Computed values

Crystal, Symmetry, Case, Theory, Remark, Result, experimental value
CsNaHgS2, I-4m2, -, WC, -, atomic volume 27.1 Å³ per atom, -
orthorhombic IrBiTe, "Pca21, No. 29", -, optB88-vdW, doubtful: it includes the strain energy of another functional's geometry, formation energy per atom -0.07 eV atom⁻¹, -
tetragonal Ti2Au2CuZnAl2, "P-4m2, No. 115", -, HSE12, -, calculated bandgap 0.00 eV, -
cubic TaMo7, "Im-3m, No. 229", -, DFT (PBEsol), without LO-TO splitting, maximum zone-center phonon frequency (no LO-TO splitting) 267 cm^-1, -
trigonal Al3As2Sb, "P3m1, No. 156", -, r²SCAN-L, -, formation energy per atom -0.46 eV atom⁻¹, -
CdI2-type silicon(IV) sulfide, -, -0.5% uniaxial deformation along [11-20], rev-vdW-DF2, without LO-TO splitting, maximum zone-center phonon frequency (no LO-TO splitting) 561 cm^-1, "unstrained SiS2 (bulk chain structure of edge-sharing tetrahedra, Ibam): highest zone-centre phonon 630 cm⁻¹ (Raman)"
B1 zinc(II) oxide, -, -, r²SCAN+rVV10, -, calculated bandgap 1.51 eV, ZnO (P63mc): band gap 3.3 eV (298 K)
trigonal CoCu2Pd2, "P3m1, No. 156", 16 GPa, HISS, -, calculated bandgap 0.00 eV, -
trigonal TiPtS2Se2, "P3m1, No. 156", -2% uniaxial deformation along [1-100], HSE06+D3(BJ), -, atomic volume 19.1 Å³ per atom, -
tetragonal MgTi2Cr, "P4/mmm, No. 123", keeping the MgTi2Mo lattice, DFT (PBEsol), -, lowest optical-branch frequency at the BZ center (negative for an imaginary mode) 108.2 cm^-1, -
BiSc3In2N6, P3m1, -, PET-OMat-S (machine-learned potential), -, formation energy per atom -0.72 eV atom⁻¹, -
tetragonal Ag2CdZrS4, "I-42m, No. 121", -1.5% equibiaxial strain in (100), HSE06 hybrid DFT, -, calculated lowest direct bandgap 2.518 eV; E(ε) − E(0) 1.372 meV/atom; average in-plane stress (tensile positive) -0.586 GPa, -